1. Fe2Co3Ge in P-3m1, No. 164: DFT-r2SCAN plasma frequency 5.26 eV, rms Fermi velocity 7.71 ×10⁵ m/s, resistivity times mean free path 15.3 ×10⁻¹⁶ Ω m², lowest plasma frequency 4.79 eV, highest plasma frequency 5.48 eV, resistivity times mean free path along best axis 13.7 ×10⁻¹⁶ Ω m²
2. Rb2ThI2Cl4 in I4/mmm: r²SCAN+rVV10 shifted to the HSE06 gap onset of direct absorption at 1 per μm 5.25 eV, theoretical onset above band gap 0.21 eV, onset of direct absorption at 10 per μm 5.34 eV, direct absorption at 589 nm 0.00 per μm, efficiency of an ideal solar cell 0.5 μm thick by direct absorption 0.0 %
3. HfWO4 in Cmmm, No. 65: r²SCAN+U field gradient Vzz (Hf) 16.6 ×10²¹ V/m², field gradient's asymmetry (Hf) 0.11, quadrupole coupling size (Hf) 1356 MHz, highest NQR line (Hf) 290 MHz, field gradient Vzz (W) -34.7 ×10²¹ V/m², field gradient's asymmetry (W) 0.99
4. Au2PdAl in Cmcm, No. 63: DFT-r2SCAN unscreened plasma energy of free electrons 6.06 eV, least unscreened plasma energy over polarisations 5.82 eV, plasmonic quality −ε1/ε2 at 633 nm 0.59, sunlight absorbed by an opaque piece 32 %, daylight through a 10 nm film 29 %, width of hyperbolic range 0.00 eV
5. MnRhIr2 in I-4m2, No. 119: DFT-r2SCAN states at the Fermi level 0.90 per eV per atom
6. Ce5ThP6 in C2/m, No. 12: DFT-r2SCAN states at Fermi level with spin-orbit coupling 0.67 per eV per atom
7. Cu2InRuO6 in P-1, No. 2: DFT-r2SCAN shear modulus 54.3 GPa, Young's modulus 142 GPa, Poisson ratio 0.31, density 6.52 g/cm³, hydrostatic bulk modulus 106 GPa, universal anisotropy index 1.4
8. Na3LaEr2S6 in C2/m, No. 12: r²SCAN shifted to the HSE06 gap refractive index at 589 nm (perpendicular to the ab plane) 2.21, refractive index at 589 nm (along a) 2.35, refractive index at 589 nm (along b) 2.36
9. Mg2CoH5 in P4/nmm: DFT-r2SCAN electron density of states mass 1.2 m_e, effective density of conduction states at 300 K 3.3e+19 per cm³, distance to the next conduction band 0.00 eV, hole mass 2.2 m_e, hole density of states mass 2.6 m_e, effective density of valence states at 300 K 1.1e+20 per cm³
10. MnFeTe4 in C2/m, No. 12: r²SCAN+rVV10 volume 26 Å³/atom
11. Mn2GeS4 in Pnma: DFT-r2SCAN band centre from the valence band top (filled shells, S 3p) -3.47 eV
12. BaHg2O2Cl2 in P4/mbm, No. 127: DFT-r2SCAN field gradient Vzz (Ba) -15.8 ×10²¹ V/m², field gradient's asymmetry (Ba) 0.16, quadrupole coupling size (Ba) 90.4 MHz, highest NQR line (Ba) 45.4 MHz, field gradient Vzz (O) -12.0 ×10²¹ V/m², field gradient's asymmetry (O) 0.57
13. Co6NiAs4 in P-6m2, No. 187: DFT-r2SCAN formation energy 0.0 eV/atom
14. Ag2FeGeSe4 in Pmn21: DFT-HSE06 theoretical band gap 1.3 eV
15. Li2SrTiO4 in P3121, No. 152: r²SCAN with spin–orbit coupling valence spin splitting 0.00 meV, conduction spin splitting 0.00 meV
16. TlAg3Cl2F6 in C2/m: r²SCAN with spin–orbit coupling orbital moments (spins along [−0.42 0 1], Cl) -0.001 μB, orbital moments (spins along b, Cl) -0.006 μB
17. BaNiSb2 in Cmcm, No. 63: r²SCAN+rVV10 elastic constant (C11) 88.9 GPa, elastic constant (C12) 38.1 GPa, elastic constant (C13) 48.1 GPa, elastic constant (C22) 112 GPa, elastic constant (C23) 45.9 GPa, elastic constant (C33) 106 GPa
18. Hg3HfSe2Cl6 in P21/c, No. 14: r²SCAN+rVV10 volume 27 Å³/atom [expt.: volume 27.10 Å³/atom (diffraction)]
19. RaY2F8 in C2/m, No. 12: DFT-r2SCAN distance to the next valence band 0.19 eV
20. TlPaOBr4 in C2/m, No. 12: r²SCAN+rVV10 field gradient Vzz (Tl) -0.81 ×10²¹ V/m², field gradient's asymmetry (Tl) 0.93, field gradient Vzz (Pa) -40.8 ×10²¹ V/m², field gradient's asymmetry (Pa) 0.38, field gradient Vzz (O) 1.10 ×10²¹ V/m², field gradient's asymmetry (O) 0.19
21. ordered Hf1.5Ti0.5Rh in P4mm, No. 99: DFT-r2SCAN electrons per atom (filled shells, Hf 5d) 3.0, band centre from the Fermi level (filled shells, Hf 5d) -2.02 eV, electrons per atom (filled shells, Ti 3d) 2.8, band centre from the Fermi level (filled shells, Ti 3d) -1.58 eV, electrons per atom (filled shells, Rh 4d) 8.3, band centre from the Fermi level (filled shells, Rh 4d) -3.24 eV
22. Rb2BiUTe4 in P2/m, No. 10: r²SCAN+rVV10 electron density of states mass 0.41 m_e, effective density of conduction states at 300 K 6.7e+18 per cm³, distance to the next conduction band of its spin 0.00 eV, hole mass 4.8 m_e, hole density of states mass 6.0 m_e, effective density of valence states at 300 K 3.7e+20 per cm³
23. ordered Cs0.5Rb0.5ZnSb in P-3m1, No. 164: r²SCAN with spin–orbit coupling valence spin splitting 0.00 meV, valence spin splitting coefficient α 0.00 eV Å, conduction spin splitting 0.00 meV, conduction spin splitting coefficient α 0.00 eV Å
24. Cs3UNp2Se6 in C2/m, No. 12: r²SCAN+rVV10 site moments (U) 2.67 μB, site moments (Np) 3.77 μB
25. PrNd4N5 in I4, No. 79: r²SCAN shifted to the HSE06 gap refractive index at 589 nm (across c) 2.81, refractive index at 589 nm (along c) 3.01
26. PdCu3Au2 in Cmmm, No. 65: DFT-r2SCAN states at the Fermi level per eV per atom of its element (Pd 4d) 0.19, states at the Fermi level per eV per atom of its element (Cu 3d) 0.10, states at the Fermi level per eV per atom of its element (Au 5d) 0.064
27. NbAgAu2 in P4/mmm, No. 123: DFT-r2SCAN electrons per atom (filled shells, Nb 4d) 4.3, band centre from the Fermi level (filled shells, Nb 4d) -2.39 eV, electrons per atom (filled shells, Ag 4d) 9.9, band centre from the Fermi level (filled shells, Ag 4d) -4.55 eV, electrons per atom (filled shells, Au 5d) 9.6, band centre from the Fermi level (filled shells, Au 5d) -4.99 eV
28. BaRh2GaGe in I4mm, No. 107: DFT-r2SCAN mean Bader basin volume (Ba) 25.8 Å³, mean Bader basin volume (Rh) 20.6 Å³, mean Bader basin volume (Ga) 18.5 Å³, mean Bader basin volume (Ge) 20.0 Å³
29. Sc4ZnC2S in P-6m2, No. 187: DFT-r2SCAN formation energy -1.0 eV/atom
30. K2PtTe2 in Immm: r²SCAN+rVV10 mean Bader basin volume (K) 23.3 Å³, mean Bader basin volume (Pt) 28.9 Å³, mean Bader basin volume (Te) 46.0 Å³
31. ordered PbTe0.75S0.25 in P4/mmm, No. 123: DFT-HSE06 theoretical band gap 0.6 eV
32. Sr2Pt2Zn in C2/c, No. 15: DFT-r2SCAN electrons per atom (filled shells, Pt 5d) 9.4, band centre from the Fermi level (filled shells, Pt 5d) -3.04 eV, electrons per atom (filled shells, Zn 3d) 10, band centre from the Fermi level (filled shells, Zn 3d) -7.24 eV